Compound; Symmetry; System; Functional; Remark; Result; experiment
CuTaO3; C2/m; -; r²SCAN; -; net moment 0.00 μB per atom; -
Nb3SbS6; R-3m; -; r2SCAN+rVV10; -; "density 5.03 g/cm³; energy above competing phases 114 meV/atom; cohesive energy 5.17 eV/atom; states at Fermi level 0.55 per eV per atom"; -
Sc3Ge; Cmcm; -; r²SCAN; -; "largest atomic moment 0.30 μB; magnetisation 0.00 T; size of the spin polarisation at Fermi level 0.00 %; lead of parallel spins over the best other order -27 meV per magnetic atom"; -
Ba2CoO4; P21/c, No. 14; -; r²SCAN; -; energy of formation -2.29 eV per atom; -
Li3MgNi3OsO8; P2, No. 3; -; r2SCAN+U; -; volume 9.2 Å³ per atom; -
CaAlO2; P21/c, No. 14; -; r²SCAN; -; volume 15.5 Å³ per atom; -
Ir2SiO6; P63/mcm, No. 193; -; r²SCAN; the magnetic order is undecided; "largest atomic moment 0.54 μB; magnetisation 0.00 T; size of the spin polarisation at Fermi level 0.00 %; lead of parallel spins over the best other order 0.0 meV per magnetic atom"; -
YSiO2N; Pnma, No. 62; -; r²SCAN; -; energy of formation -2.56 eV per atom; -
Ni2InGaO5; P21/m, No. 11; -; r2SCAN+U; -; energy of formation -1.67 eV per atom; -
ZrO(C2O4); P-1; -; r2SCAN+rVV10; -; energy of formation -2.07 eV per atom; -
NaFeAlH6; P312, No. 149; -; r²SCAN; -; "density 2.32 g/cm³; energy above competing phases -48 meV/atom; cohesive energy 2.80 eV/atom"; -
Zr3OsB4; Pmmm, No. 47; -; r²SCAN; -; volume 12.1 Å³ per atom; -
Ir2FeAl; P4/mmm, No. 123; -; r²SCAN; -; "largest atomic moment 3.42 μB; magnetisation 0.96 T; size of the spin polarisation at Fermi level 49 %; lead of parallel spins over the best other order 23 meV per magnetic atom"; -
BaIn2Ge2As2; P-3m1; -; r2SCAN+rVV10; -; "density 5.67 g/cm³; energy above competing phases 41 meV/atom; cohesive energy 3.64 eV/atom; states at Fermi level 0.01 per eV per atom"; -
HgZn2In4Se9; C2, No. 5; light: sun, lifetime: 1, gap: G0W0, bands: semilocal; a photovoltaic cell's simulation (drift-diffusion, with G0W0's gap and AMSET on r2SCAN's bands); -; "cell efficiency in sunlight 17.5 %; open-circuit voltage in sunlight 1.14 V; short-circuit current per watt in sunlight 188 mA/W; fill factor in sunlight 82 %"; -
NaSbO3(130); Cmcm, No. 63; -; r²SCAN; -; surface energy 1.03 J/m²; -
NaAlPo2; I-42d, No. 122; -; r²SCAN; -; "density 5.26 g/cm³; energy above competing phases 15 meV/atom; cohesive energy 2.84 eV/atom"; -
YPtTiTe5; P-1, No. 2; -; r2SCAN+rVV10; the magnetic order is undecided; "largest atomic moment 0.69 μB; magnetisation 0.02 T; size of the spin polarisation at Fermi level 2 %; lead of parallel spins over the best other order -21 meV per magnetic atom"; -
IrSe2; P-1, No. 2; spin polarization neglected; r2SCAN+rVV10; -; "density 9.21 g/cm³; cohesive energy 4.68 eV/atom"; -
Ba4Os3O12; R-3m, No. 166; -; r²SCAN; -; "density 8.33 g/cm³; energy above competing phases -8 meV/atom; cohesive energy 5.62 eV/atom; states at Fermi level 0.37 per eV per atom"; -
Gd3Ni2Pb; Pnma; -; r²SCAN; -; net moment 3.79 μB per atom; -
Sr3PbPoTe3; Pm-3m; -; r2SCAN+rVV10; with spin-orbit coupling; energy above competing phases 56 meV/atom; -
SrAlC2; R-3m, No. 166; -; r²SCAN; -; energy of formation -0.09 eV per atom; -
CaZn2O3; P3m1, No. 156; -; r²SCAN; the magnetic order is undecided; "largest atomic moment 0.20 μB; magnetisation 0.01 T; size of the spin polarisation at Fermi level 71 %; lead of parallel spins over the best other order 4 meV per magnetic atom"; -
NaOsO3; Pnma; -; HSE06; -; calculated least direct gap 1.75 eV; band gap = 0.1 eV (extrapolated to 0 K, by optical conductivity)
MgCrP; R-3m; -; r²SCAN; -; "shear modulus 32 GPa; Young's modulus 84 GPa"; -
BiCoGaO6; P321, No. 150; -; r2SCAN+U+rVV10; -; "density 7.60 g/cm³; energy above competing phases 110 meV/atom"; -
CsV3Se2S; P21/m, No. 11; -; r2SCAN+D4; -; "largest atomic moment 1.44 μB; magnetisation 0.00 T; size of the spin polarisation at Fermi level 0.00 %"; -
Sc2NiCu; Amm2, No. 38; -; r²SCAN; -; volume 16.9 Å³ per atom; -
Ca2LaAgFe4O12; R32; -; r²SCAN; -; calculated band gap 0.00 eV; -
Ba4As2Te; Cc, No. 9; -; r2SCAN+rVV10; -; bulk modulus 33 GPa; -
BeZnP2; Cmcm, No. 63; -; r²SCAN; -; "density 3.42 g/cm³; energy above competing phases 61 meV/atom; cohesive energy 3.28 eV/atom; states at Fermi level 0.07 per eV per atom"; -